Computed values

crystal	space group	method	volume [Å³ per atom]	experiment
cattierite (cobalt disulfide)	-	DFT (r2SCAN)	14.1	volume = 14.16 Å³/atom (295 K, diffraction)
palladium thiophosphate	No. 164	vdW-DF-cx	22.5	volume = 22.54 Å³/atom (diffraction)
Rb2CuVS4	Fddd	LAK	27.1	volume = 26.55 Å³/atom (293 K, diffraction)
Ruddlesden-Popper strontium orthotitanate	-	rev-vdW-DF2	13.6	volume = 13.58 Å³/atom (diffraction)